Q: What does DFT-PBE give for the (110) surface of LiAgTe [F-43m] (11.5 Å film)?
A: The calculated smallest direct gap is 1.153 eV.

Q: What does PBE0@PBE give for trigonal In₂AlSb₃(112̄0) [#156] (film thickness 6.8 Å)?
A: The calculated smallest direct gap is 1.640 eV.

Q: What does HSE06@PBE give for norsethite BaMgC₂O₆ [#166]?
A: The calculated smallest direct gap is 6.224 eV.

Task: estimate the DFT-HSE06 result for HgZnSeTe [P3m1].
Answer: calculated smallest direct gap 0.202 eV

Task: estimate the HSE06@PBE result for monoclinic TaNO [#12].
Answer: calculated smallest direct gap 3.753 eV
When it is measured, the smallest direct gap is 2.59 eV (powder, optical).

Task: estimate the HSE06@PBE result for orthorhombic GaAl₂P₃(010) [#44] (film thickness 11.6 Å).
Answer: calculated smallest direct gap 2.519 eV

Task: estimate the DFT (LDA) result for the (11-20) surface of BaSrZnAs2 [P3m1] (8.7 Å film).
Answer: calculated smallest direct gap 0.913 eV

Q: What does DFT (LDA) give for monoclinic BiSbTe₃ [#8] (remark: doubtful: the gap is so narrow that the bands may be crossed or inverted)?
A: The calculated smallest direct gap is 0.023 eV.

Task: estimate the HSE06@PBE result for orthorhombic MgZn₃O₄ [#38].
Answer: calculated smallest direct gap 2.994 eV
In experiments on Mg0.25Zn0.75O (alloy, wurtzite, P63mc), the band gap is 3.8 eV (film, 300 K, optical absorption).

Task: estimate the DFT-PBE result for antifluorite lithia(111) (film thickness 8.0 Å).
Answer: calculated smallest direct gap 2.925 eV

Q: What does HSE06@PBE give for orthorhombic silicon phosphide?
A: The calculated smallest direct gap is 1.744 eV.
In experiments on it, the band gap is 1.71 eV.

Task: estimate the r²SCAN+D3(BJ)+SOC result for monoclinic Sb₆SSe₄Te₄ [#8] (remark: doubtful: the gap is so narrow that the bands may be crossed or inverted).
Answer: calculated smallest direct gap 0.137 eV

Q: What does PBE+D3(BJ) give for an isolated sheet of rhombohedral scandium(III) telluride [#166] (3L)?
A: The calculated smallest direct gap is 0.956 eV.

Q: What does HSE03 give for monoclinic Sc₂GaAl₃N₆(100) [#12] (film thickness 13.6 Å)?
A: The calculated smallest direct gap is 1.527 eV.

Q: What does HSE06@PBE give for the (11-20) surface of wurtzite AlSb [P63mc] (13.0 Å film)?
A: The calculated smallest direct gap is 1.806 eV.
Measurements on bulk AlSb (F-43m) find a smallest direct gap of 2.22 eV (300 K, optical).

Q: What does rev-vdW-DF2 give for monoclinic Ga₃Al₂AsSb₄(010) [#8] (film thickness 8.6 Å)?
A: The calculated smallest direct gap is 0.884 eV.

Q: What does r²SCAN+rVV10 give for the (010) surface of Ga2AlAsSb2 [Imm2] (8.6 Å film)?
A: The calculated smallest direct gap is 1.024 eV.

Q: What does DFT-HSE06 give for tetragonal Pb₄CdTe₅(110) [#87] (film thickness 21.2 Å)?
A: The calculated smallest direct gap is 1.305 eV.

Task: estimate the PBE+D3 result for trigonal lanthanum lutetium oxide(112̄0) [#156] (film thickness 3.8 Å).
Answer: calculated smallest direct gap 3.000 eV
When bulk LaLuO3 (perovskite, Pnma) is measured, the optical gap is 5.6 eV.

Task: estimate the GLLB-SC result for an isolated sheet of rhombohedral AgP₂BiSe₆ [#148] (2L).
Answer: calculated smallest direct gap 2.725 eV
When AgP2BiSe6 (R-3) is measured, the smallest direct gap is 1.67 eV (at 20 K, by thermoreflectance, on a thin flake).

Task: estimate the HSE06@PBE result for rock salt lithium iodide(110) (film thickness 8.4 Å).
Answer: calculated smallest direct gap 4.610 eV
Measurements on bulk LiI (rock salt, Fm-3m) find a band gap of 6.1 eV (mostly low-temperature values).

Task: estimate the DFT (LDA) result for monoclinic indium germanate.
Answer: calculated smallest direct gap 1.520 eV
Measurements on In2Ge2O7 (C2/m) find a band gap of 4.43 eV.

Task: estimate the HSE06@PBE result for the (001) surface of B-Ta2O5 [C2/c] (5.4 Å film).
Answer: calculated smallest direct gap 4.564 eV
Experiment gives bulk Ta2O5 (Amm2) a band gap of 4.0 eV (powder, diffuse reflectance).

Q: What does PBE0@PBE give for 2H-aluminum nitride?
A: The calculated smallest direct gap is 5.998 eV.
Measurements on it find a band gap of 6.28 eV.

Q: What does revPBE+D3 give for zinc blende cadmium telluride(110) [#216] (film thickness 11.5 Å)?
A: The calculated smallest direct gap is 1.489 eV.
In the lab, bulk CdTe (F-43m) shows a band gap of 1.56 eV (0 K).

Task: estimate the DFT-r2SCAN result for orthorhombic YSc₂InAlN₅(010) [#44] (film thickness 9.2 Å).
Answer: calculated smallest direct gap 1.345 eV

Q: What does PBE0@PBE give for rhombohedral lithium bismuthate [#167]?
A: The calculated smallest direct gap is 2.420 eV.
In experiments on LiBiO3 (Pccn), the optical gap is 1.8 eV (diffuse reflectance).

Task: estimate the HSE06@PBE result for beta-germanium(IV) nitride(0001) [#176] (film thickness 4.6 Å).
Answer: calculated smallest direct gap 1.598 eV

Q: What does DFT (LDA) give for rhombohedral Ga₂PSb(112̄0) [#160] (film thickness 4.0 Å)?
A: The calculated smallest direct gap is 1.569 eV.

Q: What does HSE06@PBE give for corundum-type indium(III) oxide(0001) (film thickness 7.4 Å)?
A: The calculated smallest direct gap is 2.847 eV.
As measured, bulk In2O3 (cubic bixbyite, Ia-3) has a band gap of 2.9 eV.

Q: What does HSE06@PBE give for orthorhombic silicon dioxide(010) [#33] (film thickness 10.7 Å)?
A: The calculated smallest direct gap is 5.595 eV.
Experimentally, bulk SiO2 (P42/mnm) has an optical gap of 8.75 eV (single crystal, 290 K, optical absorption threshold).

Task: estimate the HSE03 result for the (110) surface of Pb2TeS [P4/mmm] (9.4 Å film).
Answer: calculated smallest direct gap 0.512 eV